Computed values

At the Stillinger-Weber (force field) level, CdHgSSe in P3m1 (+2% biaxial strain in the (0001) plane) shows a mean atomic volume of 27.1 Å3/atom.
According to DFT (PBEsol), Ba2CaHf3O9 in Cmmm has a mean atomic volume of 14.1 Å3/atom.
At the DFT-LDA level, CuGaO2 in Cmc21 (at 5 GPa) shows a mean atomic volume of 10.8 Å3/atom. In the lab, CuGaO2 (R-3m) at ambient pressure shows a volume of 11.32 Å³/atom (diffraction).
At the DFT-LDA level, Tl2Ga2SeTe3 in No. 42 (under biaxial strain of -1% in the (100) plane) shows a mean atomic volume of 27.6 Å3/atom.